When SrY₂O₄ (space group Cmcm) is calculated with GGA-PBEsol, the G_Hill is 61.41 GPa, the Young's modulus E in the Hill approximation is 158.7 GPa, the Poisson's ratio (Hill) is 0.292, the v_L (polycrystal) is 6.245 km s⁻¹ and the polycrystalline shear wave velocity is 3.384 km s⁻¹. When SrY2O4 (Pnma) is measured, the shear modulus is 64 GPa (polycrystal, 99% dense, ultrasonic pulse-echo), the Young's modulus is 162 GPa (polycrystal, 99% dense, ultrasonic pulse-echo), the longitudinal speed of sound is 6.175 km/s (polycrystal, 99% dense, ultrasonic pulse-echo) and the transverse speed of sound is 3.479 km/s (polycrystal, 99% dense, ultrasonic pulse-echo).